We ran r2SCAN meta-GGA on Al2Ge2O7 (space group P2/m) and found that its mean atomic volume is 10 A^3/atom. In the lab, Al2Ge2O7 (C2/c) shows a volume of 11.39 Å³/atom (diffraction).

When Cs3LiZnGaSb3 (space group P-6) is calculated with r2SCAN+rVV10, the mean atomic volume is 37 A^3/atom.

We ran r2SCAN+rVV10 on Zn2InOF5 (space group Cmm2) and found that its mean atomic volume is 12 A^3/atom.

We ran HSE06+D3 on ZnAl2GeSb4 (space group I-42m, #121) and found that its mean atomic volume is 28 A^3/atom.